Calculated properties

compound & space group & system & method & remark & result & experimental value \\
\hline
MoNi₂Cu & P4/mmm & - & r²SCAN & - & formation energy per atom 0.03 eV/atom & - \\
ZnSn2Bi & R3m & (11-20) surface, 4.4 Å film & HSE06 & - & calculated VBM–CBM gap 0.00 eV & - \\
Mg₄Pd₃ & R3̄ & copper substituting for palladium, sublattice concentration 1/12 & vdW-DF3-opt1 & doubtful: it includes the strain energy of another functional's geometry & ΔE_sub 1.29 eV & - \\
MgMnRhPt & - & (110) slab, t ≈ 9 Å, outermost Mg atoms replaced with Zn & r²SCAN & - & near-Fermi-level density of states (DOS, window half-width ≈ 0.2 eV) 0.411 states/eV per atom; spin polarization near the Fermi level -0.65 %; largest single-site spin moment (m_max) 4.296 μ_B & - \\
ζ-vanadia & - & neutral hydrogen in an interstitial position, supercell size: 42 atoms & r²SCAN & - & calculated largest spacing between adjacent energy levels near the Fermi level 1.462 eV; calculated HOMO-LUMO gap 0.000 eV & undoped V2O5 (Pmmn): band gap = 2.24 eV (single crystal) \\
Ti₃AgCu₄ & Pmm2 & neutral titanium vacancy (next to 8 Cu and 4 Ti), supercell size: 32 atoms & PBEsol & - & near-Fermi-level density of states (DOS, window half-width ≈ 0.4 eV) 0.860 states/eV per atom & - \\
(001) MgCd₄O₅ surface & I4/m & 6.9 Å slab & r²SCAN & - & electron affinity χ 4.14 eV & - \\
Mn₂Si₃Ge & Amm2 & - & PBEsol & - & near-Fermi-level density of states (DOS, window half-width ≈ 0.4 eV) 0.353 states/eV per atom; spin polarization near the Fermi level 58.83 %; largest single-site spin moment (m_max) 1.048 μ_B; magneto-crystalline anisotropy energy per atom (positive values indicate an easy axis) 0.010 meV/atom; MAE per unit volume (positive for easy-axis anisotropy) 0.133 MJ/m³; element-resolved orbital moment for the most magnetic element 0.000 μ_B & - \\
SnGe2 & Pmm2 & neutral F interstitial, 24-atom cell, Sn-rich & r²SCAN & - & formation enthalpy -2.30 eV & - \\
SrSeO₃ (strontium selenite) & Pnma & - & MACE-MPA-0+D3(BJ) (machine-learned potential) & - & volume per atom 15.6 Å³/atom & SrSeO3 (P21/m): volume = 15.29 Å³/atom (295 K, diffraction) \\
Ca₃SeC₃ & P6̄m2 & - & DD-RSH-CAM & - & calculated VBM–CBM gap 2.35 eV & - \\
Mn₄N₃ & I4/mmm & chromium substituting for manganese (5-fold site), sublattice concentration 1/20 & r²SCAN & - & ΔE_sub -0.32 eV & - \\
HfTaCN & P3m1 & - & PET-MAD-S 1.6 (machine-learned potential) & - & volume per atom 11.3 Å³/atom & - \\
In₅GaNP₄As & R3 & - & PET-OMAD-S (machine-learned potential) & - & volume per atom 23.0 Å³/atom & - \\
TiCo2Pt & P42/mmc & neutral H interstitial, 32-atom cell, from the pure elements & r²SCAN & doubtful & formation enthalpy 0.18 eV & - \\
MgPb₂S₂Se & P3m1 & neutral sulfur vacancy (next to 6 Pb), 24-atom supercell, referenced to the pure elements & MACE-MPA-0 (machine-learned potential) & - & formation enthalpy 2.05 eV & - \\
K₂MgH₄Cr₂O₁₀ & P1̄ & chlorine substituting for oxygen (site 2 of 5), sublattice concentration 1/20 & AM05 & - & net spin magnetic moment per cell 1 μ_B; largest single-site spin moment (m_max) 0.800 μ_B & - \\
Ni₅Cu₃In₄ & P3m1 & cadmium substituting for indium (next to 3 Cu, 3 In and 8 Ni), sublattice concentration 1/12 & r²SCAN+SOC & - & near-Fermi-level density of states (DOS, window half-width ≈ 0.4 eV) 0.539 states/eV per atom & - \\
La3Ni4Si2 & C2/m & - & PBEsol & - & volume per atom 18.9 Å³/atom & - \\
(101̄0) Zr₂Ni₄GaSb surface & P3̄m1 & 7.1 Å slab & r²SCAN & - & specific surface energy 2.26 J m-2 & - \\
Co8In & I4/mmm & (001) surface, 7.1 Å film & PBEsol & - & near-Fermi-level density of states (DOS, window half-width ≈ 0.2 eV) 1.175 states/eV per atom; spin polarization near the Fermi level -69.66 %; largest single-site spin moment (m_max) 1.813 μ_B & - \\
InGa₂Al₂Sb₅ & Cm & magnesium substituting for gallium (site 1 of 2), sublattice concentration 1/6 & PBEsol & doubtful & ΔE_sub 0.13 eV & - \\
NbW₃SSe₇ & Pm & - & mBEEF & - & near-Fermi-level density of states (DOS, window half-width ≈ 0.4 eV) 0.343 states/eV per atom & - \\
YSc₄In₃N₈ & P2/m & neutral indium vacancy (site 2 of 2), supercell size: 32 atoms & LDA & doubtful: the moment doesn't fit the electron count, so bands are partly filled on this k-mesh & net spin magnetic moment per cell 0.861 μ_B; largest single-site spin moment (m_max) 0.158 μ_B & - \\
MgNiO2 & Pmmm & Cl substituting for O (next to 4 Mg and 2 Ni), 1 in 24 & r²SCAN+rVV10 & doubtful: it includes the strain energy of another functional's geometry & ΔE_sub 5.16 eV & - \\
Au₄AgZn₂Al & R3̄m & neutral gold on the silver site, supercell size: 32 atoms & r²SCAN+SOC & - & near-Fermi-level density of states (DOS, window half-width ≈ 0.4 eV) 0.256 states/eV per atom & - \\
TaW₇ & P4̄m2 & niobium substituting for tantalum, sublattice concentration 1/4 & r²SCAN & - & unit-cell parameter a 5.079 Å; c-axis lattice parameter 5.075 Å; mean distance between the dopant and its 14 nearest neighbours 2.951 Å; volumetric strain based on volume per atom 0.003 % & - \\
TaWO₄ & - & (100) slab, film thickness ca. 8 Å, Miller indices {001} in the underlying tetragonal lattice, Ru substitution at the outermost Ta positions & PBEsol & - & net spin moment 0.00 μB/atom & - \\
Hf₂Au₃ & I4/mmm & - & PBEsol & - & formation energy per atom -0.55 eV/atom & - \\
Sc₅Ru₄Rh & P4/mmm & niobium substituting for scandium (site 2 of 3), sublattice concentration 1/20 & PBEsol & - & near-Fermi-level density of states (DOS, window half-width ≈ 0.4 eV) 0.716 states/eV per atom & - \\
Ca₄MgIn₃ & R3̄m & gallium substituting for indium (14-fold site), sublattice concentration 1/12 & PBEsol & - & ΔE_sub 0.23 eV & - \\
La3In2Ga & P-3m1 & (10-10) surface, 4.7 Å film & PBEsol & - & near-Fermi-level density of states (DOS, window half-width ≈ 0.2 eV) 1.135 states/eV per atom & - \\